Simulation summary

| Formula | Symmetry | Case | Method | Remark | Result | lab value |
|---|---|---|---|---|---|---|
| Sc₆Ca₂O | Fm3̄m, cubic | - | HSEsol | - | theoretical electronic band gap 0.00 eV | - |
| WSnS₄ | P1, triclinic | - | vdW-DF-C09 | - | V/N 20.2 Å^3/atom | - |
| PtNO₂F₆ | Cmmm, orthorhombic | at 1 GPa | r2SCAN+D3(BJ) | - | b 6.839 angstrom; c-axis length 5.505 angstrom; mass density 4.828 g/cm3; mean nearest-neighbour (NN) spacing 1.659 angstrom; shortest F–neighbor distance in the first coordination shell 1.883 angstrom; longest F bond length in the first coordination shell 1.900 angstrom | - |
| Al₂GaSc₃N₆ | P3m1, trigonal | - | PBEsol | doubtful | conduction-band effective mass 1.13 m_e | - |
| Rb₄OBrI | I4mm, tetragonal | - | r²SCAN | doubtful | static dielectric constant κ 9.0 | - |
| Cd₆S₅Se | P3̄m1, trigonal | - | MACE-MPA-0 (machine-learned potential) | - | bulk modulus B 68 GPa | - |
| GeBiTe₃ | R3̄, rhombohedral | - | optB88-vdW | - | V/N 34.5 Å^3/atom | - |
| 4H-silicon carbide | P6₃mc, hexagonal | at 10 GPa | QSGW | - | theoretical electronic band gap 3.51 eV | SiC (4H polytype, P63mc) at ambient pressure: band gap 3.26 eV |
| CoLaGe | P4/nmm, tetragonal | - | HSE06 | - | magnetic moment per atom 0.62 μ_B/atom | - |
| MoNi5 | Cmmm | - | PBEsol | - | formation energy -0.06 eV per atom | - |
| PSeBr | R3m | - | HSE06+D3(BJ) | - | V/N 22.7 Å^3/atom | - |
| In3GaSe3S | Cm | at 2 GPa | PET-MAD-S 1.6+D3(BJ) (machine-learned potential) | without LO-TO splitting | maximum zone-center phonon frequency (no LO-TO splitting) 302 1/cm | - |
| Na2Pb2S3 | C2/m | +1.5% uniaxial strain along [001], other dimensions held | PBEsol | - | static dielectric constant κ 39.3 | - |
| Pt₂TiZrSi₂ | P4̄m2, tetragonal | - | LDA | - | elastic stiffness constant C13 144.7 GPa; elastic stiffness constant C33 252.6 GPa; elastic stiffness constant C44 87.22 GPa; Poisson's ratio from the Hill-averaged bulk and shear moduli 0.323; longitudinal wave velocity of the polycrystalline aggregate 5.439 km/s; S-wave velocity of the polycrystalline material 2.784 km/s | - |
| W₃Ti | Immm, orthorhombic | - | PBEsol | - | N(E) within ~0.2 eV of EF 0.722 states/eV per atom; mean Fermi speed 4.600 10⁵ m/s | - |
| MgSr₄O₅ | I4/mmm, tetragonal | - | MGGAC | - | theoretical electronic band gap 3.81 eV | - |